First-principles data

## tetragonal Ba5AgZn4 in P4/mmm, tetragonal
PET-MAD-S 1.6 (machine-learned potential) results
cell volume per atom: 33.7 Å^3/atom

## hexagonal CaMgPH in P6_3mc, hexagonal
DFT-LDA results
cell volume per atom: 17.6 Å^3/atom

## trigonal NbAl3CN3 in P3m1, trigonal
r²SCAN results
cell volume per atom: 9.4 Å^3/atom

## IrSn in P21/c
HSE results
cell volume per atom: 17.4 Å^3/atom
experiment: IrSn (P63/mmc): volume 19.05 Å³/atom (diffraction)

## rhombohedral K2MnGeF6 in R-3, rhombohedral
GGA-PBEsol results
cell volume per atom: 15.4 Å^3/atom

## rhombohedral TiSiC2 in R3m, rhombohedral, R3m-ordered, unlike-pair fraction 50%
PET-OMAD-S (machine-learned potential) results
cell volume per atom: 11.6 Å^3/atom

## Cu3AgPd5 in I-4m2
PET-OMAD-S (machine-learned potential) results
cell volume per atom: 15.8 Å^3/atom

## trigonal CuPdAu2In in P3m1, trigonal
GGA-PBEsol results
cell volume per atom: 17.7 Å^3/atom

## monoclinic K2PdHg2Cl8 in C2/m, monoclinic
CHGNet 0.3.0+D3(BJ) (machine-learned potential) results
remark: doubtful: it relaxed to a cell whose proportions differ from the given one's by over 8%
cell volume per atom: 26.1 Å^3/atom

## Ni2Pd2SbAs in P4mm
GGA-PBEsol results
cell volume per atom: 14.9 Å^3/atom

## B-type Sc2O3 in C2/m, at 6 GPa
GGA-PBEsol results
cell volume per atom: 10.6 Å^3/atom
experiment: Sc2O3 (Ia-3) at ambient pressure: volume 11.80 Å³/atom (diffraction)

## rhombohedral Hf2InN in R-3m, rhombohedral, uniaxial strain ε = +1% along [11-20]
GGA-PBEsol results
cell volume per atom: 16.4 Å^3/atom

## tetragonal AgGaTe2 in I4/mcm, tetragonal
PET-MAD-S 1.6 (machine-learned potential) results
cell volume per atom: 26.5 Å^3/atom
experiment: AgGaTe2 (I-42d): volume 29.51 Å³/atom (diffraction)

## orthorhombic CsPbI2Br in Pmmm, orthorhombic
GGA-PBEsol results
cell volume per atom: 43.7 Å^3/atom
experiment: CsPbI2Br (P21/m): volume 48.16 Å³/atom (295 K, diffraction)

## Bi2O3 in P-421c, +1% uniaxial strain along [110]
HSE results
cell volume per atom: 17.8 Å^3/atom
experiment: unstrained Bi2O3 (P-421c): volume 16.88 Å³/atom (diffraction)

## Ca2MgSi2O7 in P-421m
DFT-LDA results
cell volume per atom: 12.1 Å^3/atom
experiment: volume 12.82 Å³/atom (348 K, diffraction)

## tetragonal Cu6AlGe in P4/mmm, tetragonal
GGA-PBEsol results
cell volume per atom: 12.1 Å^3/atom

## rhombohedral Cd4HgSe2Te3 in R3m, rhombohedral, under 1 GPa pressure
GAM results
cell volume per atom: 34.8 Å^3/atom

## BeCdSnO4 in P-42c
r²SCAN results
cell volume per atom: 13.5 Å^3/atom

## tetragonal Hg2Zn5S7 in I-4m2, tetragonal
HSE results
cell volume per atom: 21.5 Å^3/atom

## tetragonal Ba3LaAu4 in P4/mmm, tetragonal
GGA-PBEsol results
cell volume per atom: 28.9 Å^3/atom

## wolframite-type InTaO4
CHGNet 0.3.0+D3(BJ) (machine-learned potential) results
cell volume per atom: 12.3 Å^3/atom
experiment: volume 11.98 Å³/atom (diffraction)

## rhombohedral Ga3Cd2 in R-3m, rhombohedral
HSE results
cell volume per atom: 21.0 Å^3/atom

## monoclinic C8H18N2Te4 in C2/m, monoclinic
rVV10 results
cell volume per atom: 13.4 Å^3/atom